First-principles data

In the lab, Cu2SrO2 (I41/amd) shows a band gap of 3.2 eV (p-type). PBE0 gives Cu2SrO2 (space group No. 141) a calculated minimum direct energy gap of 3.91 eV.
r2SCAN+D4 predicts that Ca10Ge16B6O51 (space group No. 32) has a calculated minimum direct energy gap of 3.92 eV.
revPBE+D3 gives Cd4As2Br3 (space group No. 205) a calculated minimum direct energy gap of 1.17 eV.
Measurements on BiOI (P4/nmm) find a smallest direct gap of 1.94 eV (298 K, optical absorption). LC-ωPBE predicts that tetragonal BiOI (r2SCAN+rVV10 optimized structure) has a calculated minimum direct energy gap of 7.09 eV.
PBE0 gives lawsonite (CaAl2Si2O7(OH)2·H2O) (space group No. 63) a calculated minimum direct energy gap of 7.94 eV.
HISS gives InAgCs2Cl6 double perovskite (r2SCAN+rVV10 optimized structure) a calculated minimum direct energy gap of 3.03 eV.
When AlAs (F-43m) is measured, the smallest direct gap is 2.95 eV (cubic). G0W0 from PBE gives zinc-blende AlAs (space group No. 216) (r²SCAN-relaxed geometry) a calculated minimum direct energy gap of 2.91 eV.
HSE06 predicts that W2YbLiO8 (space group No. 13) has a calculated minimum direct energy gap of 4.53 eV.
r2SCAN gives phenacite-type WLi2O4 a calculated minimum direct energy gap of 5.69 eV.
Experimentally, SnZnLi2Se4 (Pc) has a band gap of 2.0 eV (monoclinic). PBE predicts that wurtz-kesterite SnZnLi2Se4 has a calculated minimum direct energy gap of 1.54 eV.
PBE0 gives InSmBa2Te5 (space group No. 36) (remark: 4f levels left out) a calculated minimum direct energy gap of 2.04 eV.
As measured, Sn3HgCs2Se8 (P212121) has a band gap of 1.96 eV (orthorhombic). RPBE predicts that Sn3HgCs2Se8 (space group No. 19) (remark: it relaxed far from the starting structure) has a calculated minimum direct energy gap of 1.44 eV.
When BiTeCl (P63mc) is measured, the band gap is 0.77 eV (an absorption edge that doping may raise slightly, at 5 K, by infrared transmission, on thin flakes). HSE06+D3 gives BiTeCl (space group P63mc) a calculated minimum direct energy gap of 1.71 eV.
B3LYP predicts that orthorhombic PdS2 (remark: it relaxed far from the starting structure) has a calculated minimum direct energy gap of 2.93 eV.
In experiments on RuGe (P213), the band gap is 0.15 eV (B20 cubic, ceramic, electrical resistivity). HSEsol predicts that B20 RuGe (space group P213) has a calculated minimum direct energy gap of 0.70 eV.
optB88-vdW predicts that B1 MgS has a calculated minimum direct energy gap of 3.76 eV.